Computed values

1. Sb2Se3, neutral V_Sb center (6-fold site) in a sheet, 30 atoms per supercell: GGA-PBEsol calculated largest spacing between adjacent energy levels near the Fermi level 0.888 eV, calculated energy gap between occupied and unoccupied states 0.000 eV
2. MoGeSi (space group Fdd2), (010) surface, 8.8 Å film: GGA-PBEsol specific surface energy 1.72 J/m^2
3. MgZn2O3 (space group P21), N substituting for O (next to 4 Zn), 1 in 12: revPBE+D3(BJ) calculated largest spacing between adjacent energy levels near the Fermi level 1.044 eV, calculated energy gap between occupied and unoccupied states 0.000 eV; vs lab value: MgZn2O3 (alloy, P63mc): band gap = 3.99 eV (film, optical transmission)
4. ordered Al1.5Ga0.5O3 (space group Cm): WC calculated band gap 3.62 eV; vs lab value: Al1.5Ga0.5O3 (alloy, R-3c): band gap = 7.88 eV (film, XPS energy-loss onset)
5. NiCo2V (space group R-3m): LDA mean density of states in a window of roughly ±0.4 eV centred on E_F 0.950 states/eV per atom, highest spin moment of any atom 0.000 Bohr magnetons
6. MgAgAs-type SnAuLu, (110) slab, 4.7 Å thick film: r²SCAN electron affinity χ 3.59 eV
7. corundum-type In2O3 (space group R-3c): LDA cell length a 5.472 Å, c-axis lattice parameter 14.39 Å; vs lab value: a = 5.487, c = 14.51 Å (α, corundum)
8. matlockite-type CaFCl: PET-MAD-S 1.6 (machine-learned potential) elastic constant C44 33.77 GPa, Poisson's ratio from the Hill-averaged bulk and shear moduli 0.282, longitudinal wave velocity of the polycrystalline aggregate 5.294 km/s, transverse sound velocity v_t of the polycrystalline aggregate 2.916 km/s, Debye temperature from elastic constants 375.0 K
9. KAgSb2S4 (space group C2): GGA-PBEsol (remark: doubtful: the cell and its end members may not have kept one structure) mixing enthalpy with respect to C2/c KSbS2 and C2/c AgSbS2 41.11 meV/atom
10. BiBr3, two-dimensional crystal: r²SCAN electron affinity χ 4.14 eV
11. YB2C2 (space group P4/mbm), (101) slab, 7.3 Å thick film: r²SCAN workfunction 3.40 eV
12. InSc2YN4 (space group I4/mmm), (100) slab, 9.3 Å thick film: RPBE valence band maximum below the vacuum level 3.27 eV
13. CuAlCl4 (space group P-42c), neutral Cu interstitial, 24-atom cell: PBE0 (remark: doubtful: the run may have ended in a false, metastable or unconverged electronic or spin state) calculated largest spacing between adjacent energy levels near the Fermi level 1.904 eV, calculated energy gap between occupied and unoccupied states 0.000 eV, total magnetic moment per cell 0.500 Bohr magnetons, highest spin moment of any atom 0.079 Bohr magnetons; vs lab value: undoped CuAlCl4 (P-42c): optical gap = 4.39 eV (powder, diffuse reflectance)
14. ordered ZrGe0.5Si1.5N4 (space group C2/m): LDA volume per atom 10.3 A^3/atom
15. MgSiO3 (space group R3c): MACE-MPA-0 (machine-learned potential) lowest zone-center optical phonon frequency (negative if imaginary) 260.5 cm-1
16. WGeSi, film with its surfaces parallel to the (001) planes, film thickness ca. 12 Å, Miller indices {110} in the underlying tetragonal lattice, Hf substitution at the outermost Ge positions: GGA-PBEsol mean density of states in a window of roughly ±0.2 eV centred on E_F 0.933 states/eV per atom
17. Mg2SnSiN4 (space group I-4), Sb substituting for Sn, 1 in 4: GGA-PBE substitution energy 1.86 eV
18. Sn2ZrS6, two-dimensional crystal: GGA-PBEsol hole effective mass (harmonic mean over directions) 0.332 m_0
19. Ba3SrNb2O9 (space group P-3m1), N substituting for O (6-fold site), 1 in 18: GGA-PBEsol cell length a 5.926 Å, c-axis lattice parameter 7.668 Å, average of the 2 shortest interatomic distances from the doping site 2.179 Å, change in cell volume per atom 0.549 %
20. SnCuAg (space group I4/mmm), (100) slab, 4.1 Å thick film: LDA workfunction 4.45 eV
21. Pt2Si (space group I4/mmm), (100) surface, 9.8 Å film: GGA-PBEsol workfunction 5.30 eV; vs lab value: Pt2Si (I4/mmm): work function = 5.6 eV
22. ordered PbS0.5Se0.5 (space group R-3m), (11-20) slab, 8.5 Å thick film: HSE calculated band gap 1.79 eV; vs lab value: bulk PbS0.5Se0.5 (alloy, Fm-3m): band gap = 0.33 eV (300 K)
23. HfZr5N6 (space group P-1), Pb substituting for Zr (site 2 of 3), 1 in 10: GGA-PBE (remark: doubtful: it includes the strain energy of another functional's geometry) substitution energy 6.62 eV
24. Ag7Au5In2Sn2 (space group I-42m): PET-MAD-S 1.6 (machine-learned potential) volume per atom 18.7 A^3/atom